DFT results

1. ordered Mg0.75Zn0.25O (Pmm2), N_O center (site 4 of 4), 1 out of 16: DFT (PBEsol) (remark: doubtful: the moment doesn't fit the electron count, so bands are partly filled on this k-mesh) net spin moment of the cell 0.515 μB, largest spin moment on one atom 0.167 μB
2. ordered AlSb0.5P0.5 (Cm): DFT (PBEsol) (remark: doubtful: it includes the strain energy of another functional's geometry) formation energy -0.31 eV/atom
3. ordered HgSe0.5Te0.5 (P3m1), (11-20)-oriented surface, thickness t = 6.9 Å: DFT (PBE) surface energy 0.09 J/m2
4. S1 Se1 Sn1 (P2/m): PET-OMAD-S+D3(BJ) (machine-learned potential) (remark: doubtful: it relaxed to a cell whose proportions differ from the given one's by over 8%) highest zone-centre vibration of the computed cell 304.4 cm⁻¹, energy of mixing from SnS2 and SnSe2 in the P-3m1 structure 9.208 meV/atom
5. As3 O14 P1 Si2 (P1): DFT (PBEsol) volume 10.4 Å³/atom
6. GaAs, (10-10) film, about 10 Å thick: HSE06@PBE electron affinity 3.55 eV
7. FeB-type titanium monosilicide, (010)-oriented surface, thickness t = 7.3 Å: DFT (PBE) (remark: doubtful: it includes the strain energy of another functional's geometry) surface energy 1.93 J/m2
8. Al3GaN4 (P-43m): WC calculated band gap 3.25 eV [observed: Al3GaN4 (alloy, P63mc): band gap 5.2 eV (film, doped, 295 K, photoluminescence)]
9. Bi1 Cu2 Sn1 (P-6m2), As_Sn center, 1 out of 8: DFT (PBE) substitution energy 0.22 eV
10. Hf1 S4 Sn1 (C2/m), sheet, layer number N = 1: HSE06 hybrid DFT calculated band gap 1.12 eV
11. As3 Ga2 In3 Sb2 (Cm), In_Sb^0 center (next to 4 In), 30-atom simulation cell: DFT (PBEsol) (remark: doubtful) net spin moment of the cell 0.444 μB, largest spin moment on one atom 0.061 μB
12. K2 P1 Pb2 Sb1 (P3m1), (11-20)-oriented surface, thickness t = 8.9 Å: HSE06@PBE electron affinity 3.09 eV
13. ordered Sn0.5Si0.125Ge0.375 (P3m1), In_Sn center (next to 3 Ge and 1 Sn), (0001) biaxial strain ε∥ = +3% (ordered-cell indexing), 6.25% In: RPBE+D3 density of states within about 0.4 eV of the Fermi level 0.157 states/eV per atom
14. thorium monoantimonide (Fm-3m), (001)-oriented surface, thickness t = 12.6 Å: MACE-MPA-0 (machine-learned potential) surface energy 0.63 J/m2
15. WO3 (Pm-3m), neutral O vacancy, 32-atom cell, W-rich: DFT-LDA (remark: doubtful: it includes the strain energy of another functional's geometry) formation energy 0.55 eV
16. Nb2 Ta2 W1 (Fmm2): PET-OMat-S (machine-learned potential) volume 17.8 Å³/atom